wurtzite GaP / GLLB-SC (remark: doubtful) / mean electron effective mass 0.19 m_e; vs experiment: GaP (F-43m): electron mass = 0.34 m_e (minimum on [100] axis, liquid-helium temperature)
SiC in P3m1, at 2.5 GPa / mBJ / mean electron effective mass 0.39 m_e; vs experiment: SiC (alpha, wurtzite, P63mc) at ambient pressure: electron mass = 0.6 m_e (300 K)
zinc-blende ZnSe in F-43m, uniaxial [001] strain of -1% / PBEsol / mean electron effective mass 0.09 m_e; vs experiment: unstrained ZnSe (F-43m): electron mass = 0.134 m_e (conduction band edge)
half-Heusler ZrNiSn in F-43m / PBE / mean electron effective mass 0.55 m_e; vs experiment: ZrNiSn (F-43m): electron mass = 2.9 mₑ (a density-of-states mass, with all three valleys, at 17 K, by angle-resolved photoemission, on a single crystal doped with antimony)
LiBaAs in P-6m2, at 0.5 GPa / LDA (VWN) / mean electron effective mass 0.12 m_e
rock-salt NaF / PBEsol / mean electron effective mass 0.56 m_e
MgZnO2 in P-4m2, +1.6% isotropic strain within the (100) plane / LDA / mean electron effective mass 0.26 m_e
BaCu2Se2 in I4/mmm, -1% biaxial strain in the (001) plane / r2SCAN / mean electron effective mass 0.25 m_e